Calculated properties

orthorhombic BC2N (space group Pmm2, orthorhombic), under uniaxial strain of +3% in the [010] direction by GW (G0W0@PBE) → calculated band gap 2.81 eV; vs observed: unstrained BC2N (phase not stated): band gap 2.0 eV
In2Ga3As5 (space group Imm2), -0.8% biaxial strain in the (001) plane by DFT-PBE → calculated band gap 0.00 eV; vs observed: Ga0.6In0.4As (alloy, F-43m): band gap 0.9 eV (polycrystal, direct, n-type, extrapolated to 0 K, optical absorption)
orthorhombic TiGeO4 (space group Pnc2, orthorhombic), in the SnGeO4 lattice by HSE03 → calculated band gap 3.31 eV
tetragonal NbTaK2O6 (space group P4/mmm, tetragonal) by GW (G0W0@PBE) → calculated band gap 2.70 eV; vs observed: KTa0.5Nb0.5O3 (alloy): band gap 3.6 eV
cubic TaK2SbO6 (space group Fm-3m, cubic) by DFT-PBEsol → calculated band gap 2.71 eV
hexagonal ordered W0.25Mo0.75S2 (space group P-6m2, hexagonal), (0001) in-plane biaxial strain of -0.5% by optB88-vdW → calculated band gap 0.79 eV
orthorhombic Pb5Ge2Si5 (space group Pmm2, orthorhombic) by DFT-PBEsol → calculated band gap 0.00 eV
trigonal SnInAu (space group P3m1, trigonal) by TPSS → calculated band gap 0.00 eV
chalcopyrite MgSiAs2 by HSE06@PBE → calculated band gap 1.85 eV; vs observed: band gap 1.83 eV
monoclinic AlCu3Ni2 (space group Pm, monoclinic), (001) in-plane biaxial strain of +2.4% by WC → calculated band gap 0.00 eV
ZrNBr, sheet, +2% biaxial strain in its plane by DFT (LDA) → calculated band gap 1.60 eV
cubic TiBaO3 (space group Pm-3m, cubic) by B3LYP → calculated band gap 3.32 eV; vs observed: band gap 3.41 eV (thermal gap from high-temperature equilibrium conductivity (above 600 C), conductivity minimum vs PO2)
monoclinic NbTaZrN3 (space group C2/c, monoclinic) by DFT-PBEsol → calculated band gap 0.00 eV
NaLiCrO4 (space group Cmcm), +4.5% shear strain between [001] and [100] by DFT-HSE06 → calculated band gap 3.96 eV
tetragonal YTlTe2 (space group I4/mcm, tetragonal) by WC → calculated band gap 1.08 eV
orthorhombic ordered Hf0.75Zr0.25O2 (space group Amm2, orthorhombic), under biaxial strain of +1.6% in the (100) plane, other dimensions fixed by PBE0@PBE → calculated band gap 7.10 eV
cubic SnCs2I6 (space group Fm-3m, cubic), under biaxial strain of -3% in the (001) plane, other dimensions fixed by HSE06+D3(BJ) → calculated band gap 0.42 eV
tetragonal CdTeMoO6 (space group P-421m, tetragonal), (001) in-plane biaxial strain of -1.2% by optB88-vdW → calculated band gap 3.04 eV; vs observed: unstrained CdTeMoO6 (tetragonal, P-421m): band gap 3.59 eV
body-centered cubic Nb, under 8 GPa by DFT-PBEsol → calculated band gap 0.00 eV; vs observed: Nb (Im-3m) at ambient pressure: band gap 0 eV (a metal, no gap)
trigonal AlInScN3 (space group P3m1, trigonal), (0001) in-plane biaxial strain of -1% by r2SCANh → calculated band gap 2.79 eV
L11 CuPt, under 12 GPa by LAK → calculated band gap 0.00 eV
SnS2, isolated sheet by DFT-HSE06 → calculated band gap 2.37 eV
monoclinic Y2LuLaO6 (space group Pm, monoclinic) by DFT-HSE06 → calculated band gap 5.44 eV
LuYNi4Si4 (space group C2/m), +1.5% biaxial strain in the (001) plane, other dimensions held by DFT-PBEsol → calculated band gap 0.00 eV